We ran DFT (PBE) on a (010) slab of ordered Mg0.25Zn0.75O (Cm) (8.2 Å thick) and found that its nearest-neighbor distance averaged over all atoms is 1.944 Å, its z_max − z_min of the slab's atomic positions is 6.626 Å and its minimum distance between any two atoms is 1.883 Å. When a (010) slab of Al2GeSiO7 (Cm) (3.9 Å thick) is calculated with WC (remark: doubtful: it includes the strain energy of another functional's geometry), the surface energy σ is 2.17 J/m^2. When a (11-20) slab of SrCdAlSi2 (P3m1) (6.5 Å thick) is calculated with DFT (PBE), the E_vac − E_F is 3.65 eV. We ran HSE06@PBE on a (100) slab of ordered GaP0.5As0.5 (C2/m) (6.6 Å thick) and found that its calculated bandgap energy is 2.18 eV. Measurements on bulk GaP0.5As0.5 (alloy, F-43m) find a band gap of 2.0 eV (300 K). When a (100) slab of TiSiO4 (Cmmm) (9.5 Å thick) is calculated with rigid-ion Morse (force field), the surface energy σ is 2.02 J/m^2. We ran DFT (PBE) on InGa3N4 (P63mc) and found that its lattice constant a is 6.619 Å and its c-axis length is 5.379 Å. We ran HSE06@PBE on a sheet of 3R-MoS2 (R3m) (3 layers) (remark: doubtful: the step to a band edge, which was taken from another method's bands, may not hold here) and found that its CBM depth below vacuum is 3.83 eV. As measured, MoS2 (P63/mmc) has an electron affinity of 4 eV. When ordered In0.6Al0.4P0.4As0.6 (Cm) is calculated with DFT (PBE), the lattice constant a is 7.230 Å, the b is 4.176 Å and the c-axis length is 17.29 Å. When the (11-20) surface of Zn2SSe (R3m) (7.8 Å film) is calculated with DFT (PBE), the CBM depth below vacuum is 3.59 eV. We ran DFT (r2SCAN) on La3YZr4O14 (R-3m) and found that its effective mass of electrons is 0.90 mₑ. When the (11-20) surface of Li3Sb (P63/mmc) (11.4 Å film) is calculated with LAK (remark: doubtful: it includes the strain energy of another functional's geometry), the surface energy σ is 0.55 J/m^2. We ran DFT (PBE) on LaAl2 (I4_1/amd) and found that its volume per atom is 22.5 Å3/atom.